DFT results

formula  space group  case  method  result  experimental value
Sn4Ge4SeSTe6  Pm  +2% biaxial strain in the (001) plane, other dimensions held  HSE06  calculated smallest direct gap 0.758 eV; energy relative to the unstrained cell 6.863 meV/atom; mean in-plane stress, positive in tension 1.923 GPa  -
C7H13Cl2N  P212121  at 2 GPa  rVV10  calculated smallest direct gap 4.768 eV  -
Mg2Zn2SeTe3  P-4m2  -  GW (G₀W₀@HSE06)  calculated smallest direct gap 3.138 eV; median energy of the optical transitions 6.378 eV  -
rhombohedral ordered Al0.5Ga1.5O3  R3, No. 146  (0001) plane strained biaxially by +1%  HSE06@PBE  calculated smallest direct gap 5.042 eV  Al0.5Ga1.5O3 (alloy, monoclinic beta, C2/m): band gap = 5.15 eV (film, XPS energy loss onset)